Crystal & Space group & Case & Theory & Workfunction [eV] & measured \\
\hline
MnAu4 & I4/m & (110) surface, 9.1 Å film & r2SCAN meta-GGA & 4.86 & - \\
SnPb$_{3}$ & P6$_{3}$/mmc & (0001) surface plane, film thickness 11.3 Å & PW91 & 3.93 & - \\
hcp ruthenium metal & P6$_{3}$/mmc & (10$\bar{1}$0) surface plane, film thickness 7.0 Å & DFT (PBEsol) & 4.95 & work function 4.6 eV (single crystal, (10-10) face, recommended from several methods) \\
Ni$_{2}$HfSb & P6$_{3}$/mmc & (10$\bar{1}$0) surface plane, film thickness 7.2 Å & r2SCAN meta-GGA & 3.87 & - \\
PdNiGe2 & Pmn21 & (100) surface, 5.3 Å film & DFT (PBE) & 4.37 & - \\
rock-salt TiN & Fm-3m & (110) surface, 5.9 Å film & DFT (PBEsol) & 3.36 & TiN (Fm-3m): work function 3.74 eV (approximate value) \\
Al$_{4}$Co$_{3}$ & C2/m & (001) surface plane, film thickness 9.0 Å & DFT (PBEsol) & 4.30 & - \\
pyrite-type palladium diselenide & - & (100) surface plane, film thickness 9.3 Å & DFT (PBEsol) & 4.82 & PdSe2 (puckered pentagonal layered, Pbca): work function 4.88 eV (film, 20 layers, Kelvin probe force microscopy) \\
LiGeSi & R3m & (11$\bar{2}$0) surface plane, film thickness 9.7 Å & r2SCAN+D3(BJ)-ATM & 4.38 & - \\
TaS$_{2}$ (tantalum(IV) sulfide) & - & 2D form & DFT (PBEsol) & 5.07 & - \\
CrB-type calcium monosilicide & Cmcm & (001) surface plane, film thickness 5.8 Å & DFT (PBEsol) & 3.53 & - \\
B33 NiZr & Cmcm & (110) surface plane, film thickness 9.3 Å & DFT (PBE) & 2.96 & - \\